Task: estimate the HSE06+D3(BJ) result for tetragonal Bi2OSe2 (P4/nmm) (external pressure of 2 GPa).
Answer: calculated VBM–CBM gap 1.11 eV

Experimentally, unstrained O2Sn (P42/mnm) has a band gap of 3.6 eV (300 K, optical).
Q: What does B3LYP give for tetragonal rutile O2Sn ((100) biaxial strain, ε = -1.5%)?
A: The calculated VBM–CBM gap is 3.38 eV.

Task: estimate the PBEsol result for tetragonal Ni2Sb2Sr (I4/mmm).
Answer: calculated VBM–CBM gap 0.00 eV

Task: estimate the HSE06+D3 result for CO2 phase III.
Answer: calculated VBM–CBM gap 8.33 eV

Task: estimate the HSE06+D3(BJ) result for monoclinic HfS2Se2Sn (C2/m).
Answer: calculated VBM–CBM gap 0.47 eV

In experiments on unstrained NbSe2 (P63/mmc), the band gap is 0 eV (a metal, no gap).
Task: estimate the HISS result for 2H-NbSe2 (+1% axial strain in the [11-20] direction).
Answer: calculated VBM–CBM gap 0.00 eV

Experiment gives Xe (solid) at ambient pressure a band gap of 9.28 eV (Wannier exciton series limit, exciton absorption spectra).
Task: estimate the GLLB-SC result for hexagonal Xe (P6_3/mmc) (external pressure of 4 GPa).
Answer: calculated VBM–CBM gap 9.81 eV

Q: What does M06-2X give for trigonal PtSe6Sn2 (P-3m1)?
A: The calculated VBM–CBM gap is 2.61 eV.

Q: What does HSE03 give for orthorhombic Co5Cu (Cmmm) ((100) biaxial strain, ε = +1.5%)?
A: The calculated VBM–CBM gap is 0.00 eV.

Q: What does HISS give for rhombohedral Pb3SeSnTe3 (R3m)?
A: The calculated VBM–CBM gap is 0.81 eV.

Task: estimate the HSE06 result for Zr3Co3Zn2Hg (Amm2) (-4.5% biaxial strain in the (001) plane).
Answer: calculated VBM–CBM gap 0.00 eV

Q: What does rVV10 give for triclinic C17H10N5O8Se4 (P-1)?
A: The calculated VBM–CBM gap is 0.83 eV.